Simulation summary

crystal; space group; functional; calculated band gap [eV]; experiment
rhombohedral Ag12ZnAl6; R-3; DFT-r2SCAN; 0.00; -
tetragonal K4AuO4; I4/m; DFT-HSE06; 1.00; -
orthorhombic La4310; Cmce; DFT-HSE06; 0.00; -
cubic Ni4CoFeS8; F-43m; DFT-HSE06; 0.00; -
monoclinic ZrH2I6; C2/c; r²SCAN+rVV10; 1.96; -
orthorhombic K4U3O10; Cmmm; DFT-HSE06; 2.75; -
monoclinic La2Sc; C2/m; DFT-r2SCAN; 0.00; -
orthorhombic KRhF5; Imma; DFT-HSE06; 2.70; -
tetragonal barium bismuth niobate; I4/mmm; GW (G0W0@r²SCAN); 2.93; band gap 3.2 eV (powder, UV-visible absorption)
orthorhombic magnesium silicon phosphide; Pna2_1; DFT-HSE06; 2.54; MgSiP2 (chalcopyrite, I-42d): band gap 2.34 eV (UV-vis-NIR transmittance)
C8H10N4O2; P-1; DFT-HSE06; 2.53; -
tetragonal Ba2InO3F; P4/nmm; GW (G0W0@r²SCAN); 4.23; band gap 4.28 eV (powder, diffuse reflectance)
Y5Br8; C2/m; r²SCAN+rVV10; 0.00; -
rhombohedral manganese(III) sulfate; R-3; DFT-HSE06; 1.68; -
Rb4Y3PuTe8; R-3m; DFT-HSE06; 1.95; -
monoclinic Rb3MoF7; Cm; DFT-HSE06; 4.17; -